DFT results

beta-Y2Si2O7 (temperature: 300) was studied in Boltzmann equation in r2SCAN, where its r2SCAN BTE lattice thermal conductivity at room temperature, averaged over x, y and z equals 8.29 W/(m·K), its lattice contribution to the thermal conductivity along the least conducting axis at room temperature, calculated by solving the BTE with the r²SCAN functional equals 6.34 W/(m·K), its max/min LTC anisotropy at room temperature (DFT-r2SCAN + BTE) equals 1.70, its mean relative phonon linewidth at room temperature (BTE, r2SCAN) equals 1.73 % and its fraction of the phonon thermal conductivity carried by interband tunneling at room temperature (r2SCAN BTE) equals 3.49 %. In experiments on it, the thermal conductivity is 6.3 W/(m K) (polycrystal, 295 K, steady-state thermoreflectance).
Al3ZnSiN5 (P1, #1) (temperature: 300, grain: 20) was studied in Boltzmann equation in r2SCAN, where its r2SCAN BTE lattice thermal conductivity at room temperature, averaged over x, y and z equals 63.77 W/(m·K), its lattice contribution to the thermal conductivity along the least conducting axis at room temperature, calculated by solving the BTE with the r²SCAN functional equals 61.28 W/(m·K), its max/min LTC anisotropy at room temperature (DFT-r2SCAN + BTE) equals 1.10, its mean relative phonon linewidth at room temperature (BTE, r2SCAN) equals 0.36 %, its fraction of the phonon thermal conductivity carried by interband tunneling at room temperature (r2SCAN BTE) equals 0.20 % and its isotropically averaged lattice contribution to the thermal conductivity for a crystallite size of 20 nm at room temperature (DFT, r2SCAN) equals 9.6 W/(m·K).
Within Boltzmann equation in r2SCAN, MnAlAsSe (Pmm2) (temperature: 300) (remark: without scattering by spins) is found to have a r2SCAN BTE lattice thermal conductivity at room temperature, averaged over x, y and z of 8.36 W/(m·K), a lattice thermal conductivity along the least conductive direction at room temperature (r2SCAN) of 4.87 W/(m·K) and a lattice thermal conductivity anisotropy κ_max/κ_min at room temperature (r2SCAN) of 2.4.
Within Boltzmann equation in r2SCAN+rVV10, Mg11HgAs8 (C2) (temperature: 300) is found to have a r2SCAN BTE lattice thermal conductivity at room temperature, averaged over x, y and z of 1.08 W/(m·K) and a mean relative phonon linewidth at room temperature (dispersion-corrected r2SCAN) of 2.2 %.